Simulation summary

Formula; Space group; Case; Method; Heat of formation [eV per atom]; measured
Rb2ZrO3; Cmc21; -; r2SCAN; -2.67; -
PdRuB2; P-6m2; -; PBE; -0.17; -
ReNbO6; I4mm; -; vdW-DF-cx; -2.06; -
Sn2TlCsTe4; I222; -; r2SCAN+rVV10; -0.48; -
SnSr2GeO6; I4/m; -; r2SCAN; -2.46; -
NbTiB4; Pmmm; -; r2SCAN; -0.95; -
RhLaGe; I41md; -; r2SCAN; -0.96; -
TaNbO3Cl4; P1; -; r2SCAN+D4; -2.28; -
InTeI; Cmc21; -; rev-vdW-DF2; -0.39; -
Ti2LiN3; C2/m; -; r2SCAN; -1.60; -
Li2SO4; P63/m; -; r2SCAN+rVV10; -2.04; Li2SO4 (P21/c): formation enthalpy = -1436.4 kJ/mol (298.15 K, solution calorimetry)
Sr2C6P; P-6m2; -; r2SCAN+rVV10; -0.40; -
La3Ge2Br2Cl; C2/m; no spin; r2SCAN+rVV10; -1.73; -
Li2Te; P-43m; -; r2SCAN; -1.11; Li2Te (Fm-3m): formation enthalpy = -85 kcal/mol, or -1.23 eV/atom (298 K)
Ba2Si; Pnma; -; r2SCAN+rVV10; -0.47; formation enthalpy = -107 kJ/mol (powder, Knudsen effusion vapour pressures)
CuAgBaS2; P3m1; -; r2SCAN; -0.99; -